Relaxed structures from a DFT study of cubic SrTiO3 (Pm-3m) with Ta on 3.7% of the Ti sites (6.2×10²⁰ cm⁻³); periodic array of neutral dopants, at the undoped r2SCAN lattice

They can include metastable forms, forms that only their symmetry keeps from distorting, and reference structures, such as a clean host or a free molecule. Many lattices were held, and may come from another functional.

A doped cell (81 O, 27 Sr, 1 Ta and 26 Ti atoms), relaxed in r2SCAN on the undoped crystal's lattice:
135
Lattice="11.72 0 0 0 11.72 0 0 0 11.72" pbc="T T T"
O 5.859 1.953 0.002
O 9.768 1.953 0.002
O 1.953 5.859 0.002
Sr 7.813 7.813 0.003
O 1.953 9.768 0.002
O 5.859 0.002 1.953
O 9.768 0.002 1.953
Ta 1.953 1.953 1.953
O 3.917 1.953 1.953
Ti 5.89 1.953 1.953
O 7.813 1.953 1.953
Ti 9.736 1.953 1.953
O 11.71 1.953 1.953
O 1.953 3.917 1.953
O 5.859 3.904 1.953
O 9.768 3.904 1.953
O 0.002 5.859 1.953
Ti 1.953 5.89 1.953
O 3.904 5.859 1.953
Ti 5.862 5.862 1.953
O 7.813 5.859 1.953
Ti 9.765 5.862 1.953
O 1.953 7.813 1.953
O 5.859 7.813 1.953
O 9.767 7.813 1.953
Ti 1.953 9.736 1.953
O 0.002 9.768 1.953
O 3.904 9.768 1.953
Ti 5.862 9.765 1.953
O 7.813 9.767 1.953
Ti 9.765 9.765 1.953
O 1.953 11.71 1.953
O 1.953 1.953 3.917
O 5.859 1.953 3.904
O 9.768 1.953 3.904
Sr 3.944 3.944 3.944
Sr 7.813 3.917 3.917
Sr 11.683 3.944 3.944
O 1.953 5.859 3.904
O 5.86 5.86 3.908
O 9.767 5.86 3.908
Sr 3.917 7.813 3.917
Sr 7.813 7.813 3.904
Sr 11.709 7.813 3.917
O 1.953 9.768 3.904
O 5.86 9.767 3.908
O 9.767 9.767 3.908
Sr 3.944 11.683 3.944
Sr 7.813 11.709 3.917
Sr 11.683 11.683 3.944
O 1.953 0.002 5.859
O 0.002 1.953 5.859
Ti 1.953 1.953 5.89
O 3.904 1.953 5.859
Ti 5.862 1.953 5.862
O 7.813 1.953 5.859
Ti 9.765 1.953 5.862
O 1.953 3.904 5.859
O 5.86 3.908 5.86
O 9.767 3.908 5.86
Ti 1.953 5.862 5.862
O 3.908 5.86 5.86
Ti 5.865 5.865 5.865
O 7.813 5.862 5.862
Ti 9.761 5.865 5.865
O 11.718 5.86 5.86
O 1.953 7.813 5.859
O 5.862 7.813 5.862
O 9.765 7.813 5.862
Ti 1.953 9.765 5.862
O 3.908 9.767 5.86
Ti 5.865 9.761 5.865
O 7.813 9.765 5.862
Ti 9.761 9.761 5.865
O 11.718 9.767 5.86
O 5.86 11.718 5.86
O 9.767 11.718 5.86
Sr 7.813 0.003 7.813
O 1.953 1.953 7.813
O 5.859 1.953 7.813
O 9.767 1.953 7.813
Sr 3.917 3.917 7.813
Sr 7.813 3.904 7.813
Sr 11.709 3.917 7.813
O 1.953 5.859 7.813
O 5.862 5.862 7.813
O 9.765 5.862 7.813
Sr 0.003 7.813 7.813
Sr 3.904 7.813 7.813
Sr 7.813 7.813 7.813
O 1.953 9.767 7.813
O 5.862 9.765 7.813
O 9.765 9.765 7.813
Sr 3.917 11.709 7.813
Sr 11.709 11.709 7.813
Ti 1.953 1.953 9.736
O 1.953 0.002 9.768
O 0.002 1.953 9.768
O 3.904 1.953 9.768
Ti 5.862 1.953 9.765
O 7.813 1.953 9.767
Ti 9.765 1.953 9.765
O 1.953 3.904 9.768
O 5.86 3.908 9.767
O 9.767 3.908 9.767
Ti 1.953 5.862 9.765
O 3.908 5.86 9.767
Ti 5.865 5.865 9.761
O 7.813 5.862 9.765
Ti 9.761 5.865 9.761
O 11.718 5.86 9.767
O 1.953 7.813 9.767
O 5.862 7.813 9.765
O 9.765 7.813 9.765
Ti 1.953 9.765 9.765
O 3.908 9.767 9.767
Ti 5.865 9.761 9.761
O 7.813 9.765 9.765
Ti 9.761 9.761 9.761
O 11.718 9.767 9.767
O 5.86 11.718 9.767
O 9.767 11.718 9.767
O 1.953 1.953 11.71
Sr 3.944 3.944 11.683
Sr 7.813 3.917 11.709
Sr 11.683 3.944 11.683
O 5.86 5.86 11.718
O 9.767 5.86 11.718
Sr 3.917 7.813 11.709
Sr 11.709 7.813 11.709
O 5.86 9.767 11.718
O 9.767 9.767 11.718
Sr 3.944 11.683 11.683
Sr 7.813 11.709 11.709
Sr 11.683 11.683 11.683
